{"formula": "rock salt TiC", "case": "+1.5% (001) biaxial strain", "xc": "LAK", "volume [Å³/atom]": 11, "observed": "unstrained TiC (Fm-3m): volume 10.13 Å³/atom (diffraction)"}
{"formula": "ordered Al0.75In0.25P", "sg": "Amm2", "case": "ε_[100] = +1.5%, uniaxial", "xc": "PET-OMat-S (machine-learned potential)", "volume [Å³/atom]": 22}
{"formula": "Al2Sc2YP5", "sg": "R3m", "xc": "MACE-MPA-0 (machine-learned potential)", "volume [Å³/atom]": 18}
{"formula": "Ti2HfMoSi4", "sg": "Pmm2", "xc": "DFT (PBE)", "volume [Å³/atom]": 16}
{"formula": "Ga4InP3As2", "sg": "R3m", "xc": "GFN1-xTB (tight binding)", "volume [Å³/atom]": 23}
{"formula": "ordered Sn0.25Si0.25Ge0.5", "sg": "P3m1", "xc": "r2SCAN meta-GGA", "volume [Å³/atom]": 25}
{"formula": "TiZrSr2O6", "sg": "I4/m", "xc": "PW91", "volume [Å³/atom]": 13}
{"formula": "TaTiSi2", "sg": "P-6m2", "case": "-1.2% (010) biaxial strain", "xc": "DFT (PBEsol)", "volume [Å³/atom]": 15}
{"formula": "Ge2Si", "sg": "I4/mmm", "xc": "GFN1-xTB (tight binding)", "remark": "doubtful: it relaxed to a cell whose proportions differ from the given one's by over 8%", "volume [Å³/atom]": 21}
{"formula": "γ-InSe", "sg": "R3m", "case": "ε_[0001] = +3%, uniaxial", "xc": "PET-OMat-S+D3(BJ) (machine-learned potential)", "volume [Å³/atom]": 30}
{"formula": "ZrZn2SiO6", "sg": "R3", "xc": "DFT (PBEsol)", "volume [Å³/atom]": 10}
{"formula": "CuSbS2", "sg": "R3m", "xc": "r2SCAN meta-GGA", "volume [Å³/atom]": 22, "observed": "CuSbS2 (Pnma): volume 20.69 Å³/atom (diffraction)"}
{"formula": "Ge4S2SeTe", "sg": "Pm", "case": "ε_[100] = -1%, uniaxial", "xc": "rev-vdW-DF2", "volume [Å³/atom]": 24}
{"formula": "Ga3AsSb2", "sg": "Imm2", "xc": "DFT (PBEsol)", "volume [Å³/atom]": 27}
{"formula": "SnGe2SiO8", "sg": "Pmmm", "xc": "rigid-ion Morse (force field)", "volume [Å³/atom]": 10}
{"formula": "TiGeO4", "sg": "F-43m", "case": "pressurized to 3 GPa", "xc": "r2SCAN meta-GGA", "volume [Å³/atom]": 22}
{"formula": "BaSrHf2O6", "sg": "P4/mmm", "case": "+3% biaxial strain in the (001) plane", "xc": "PET-MAD-S 1.6+D3(BJ) (machine-learned potential)", "volume [Å³/atom]": 15}
{"formula": "Cu", "sg": "I4/mmm", "xc": "SevenNet-l3i5 (machine-learned potential)", "volume [Å³/atom]": 12, "observed": "Cu (Fm-3m): volume 11.81 Å³/atom (diffraction)"}
{"formula": "ordered Ge0.125Si0.875", "sg": "P-43m", "xc": "DFT (PBEsol)", "volume [Å³/atom]": 20}
{"formula": "Pt3PdGeSi3", "sg": "Pm", "case": "+1% uniaxial strain along [010]", "xc": "PET-OMat-S (machine-learned potential)", "volume [Å³/atom]": 16}
{"formula": "rutile VO2", "sg": "P42/mnm", "xc": "DFT (PBEsol)", "volume [Å³/atom]": 10, "observed": "volume 9.77 Å³/atom (diffraction)"}
{"formula": "Ti2N2O", "sg": "Cmc21", "case": "+0.75% biaxial strain in the (010) plane", "xc": "SevenNet-l3i5 (machine-learned potential)", "volume [Å³/atom]": 17}
{"formula": "ordered PtGe0.5Si0.5", "sg": "Pmc21", "case": "ε_[001] = -1.2%, uniaxial", "xc": "DFT (PBEsol)", "volume [Å³/atom]": 15}
{"formula": "SiO2", "sg": "P6222", "xc": "r2SCAN+rVV10", "volume [Å³/atom]": 14, "observed": "volume 13.23 Å³/atom (diffraction)"}
{"formula": "nickeline (NiAs)", "sg": "P63/mmc", "case": "+2.25% uniaxial strain along [11-20]", "xc": "PET-MAD-S 1.6 (machine-learned potential)", "volume [Å³/atom]": 14, "observed": "unstrained NiAs (P63/mmc): volume 14.07 Å³/atom (diffraction)"}
{"formula": "Pb2ZrSnO6", "sg": "P4mm", "xc": "SevenNet-l3i5 (machine-learned potential)", "volume [Å³/atom]": 15}
{"formula": "GeC", "sg": "R-3m", "case": "pressurized to 4.5 GPa", "xc": "GFN1-xTB (tight binding)", "remark": "doubtful: it relaxed to a cell whose proportions differ from the given one's by over 8%", "volume [Å³/atom]": 16}
{"formula": "tetragonal perovskite SnSrO3", "case": "ε_[001] = +1.5%, uniaxial", "xc": "rigid-ion Morse (force field)", "volume [Å³/atom]": 13, "observed": "unstrained SnSrO3 (Pnma): volume 13.07 Å³/atom (diffraction)"}
{"formula": "SnMo2TiSe8", "sg": "C2/m", "xc": "GFN1-xTB (tight binding)", "remark": "doubtful: it relaxed to a cell whose proportions differ from the given one's by over 8%", "volume [Å³/atom]": 21}
{"formula": "PbGe7", "sg": "P3m1", "xc": "vdW-DF2", "volume [Å³/atom]": 30}
{"formula": "In6AsSb5", "sg": "Cm", "xc": "DFT (PBEsol)", "volume [Å³/atom]": 34}
{"formula": "HfSnO3", "sg": "Pm-3m", "case": "pressurized to 6 GPa", "xc": "DFT (PBE)", "volume [Å³/atom]": 14}